## MgSc2HfO6 (R3)
SCAN results
volume: 11.5 Å³ per atom

## Hf3NbO8 (Cmmm, no. 65), +1% uniaxial strain along [001]
DFT (r2SCAN) results
volume: 10.7 Å³ per atom

## Ag2CuAl5 (Cmmm, no. 65)
DFT-PBEsol results
volume: 15.6 Å³ per atom

## PbZnSe2 (I-42d, no. 122)
optPBE-vdW results
volume: 28.5 Å³ per atom

## LiCuAg3Zn4 (Imm2, no. 44), +0.5% biaxial strain in the (010) plane
hybrid DFT (HSE06) results
volume: 15.3 Å³ per atom

## TaNb5C3S6 (Cm)
rVV10 results
volume: 16.3 Å³ per atom

## Mn3Fe4Co (P2/m, no. 10), at 10 GPa
DFT-PBEsol results
volume: 10.3 Å³ per atom

## chalcopyrite cadmium silicon arsenide, -1.5% biaxial strain in the (100) plane
DFT (r2SCAN) results
volume: 23.6 Å³ per atom

## Mn2FeGa (P4/mmm, no. 123)
rMS-RPBEl results
remark: doubtful
volume: 12.4 Å³ per atom

## Co2PdPtNi8 (C2/m, no. 12)
MACE-MPA-0 (machine-learned potential) results
volume: 11.8 Å³ per atom

## boron nitride (BN) (P-6m2, no. 187), +2% uniaxial strain along [1-100]
GFN1-xTB (tight binding) results
volume: 9.4 Å³ per atom
experiment: unstrained BN (F-43m): volume = 5.91 Å³/atom (diffraction)

## TiNbN2 (P4/mmm), -0.8% biaxial strain in the (001) plane
DFT-PBEsol results
volume: 9.8 Å³ per atom

## CsRbCa2P2 (P4mm, no. 99)
hybrid DFT (HSE06) results
volume: 34.1 Å³ per atom

## CoSn4 (Ccce, no. 68)
DFT-PBEsol results
volume: 21.6 Å³ per atom

## MgTaAu6 (P4/mmm, no. 123), +2.4% biaxial strain in the (100) plane
hybrid DFT (HSE06) results
volume: 17.7 Å³ per atom

## CdN3 (P2_1/c, no. 14), at 4 GPa
r2SCAN+D3(BJ) results
volume: 13.4 Å³ per atom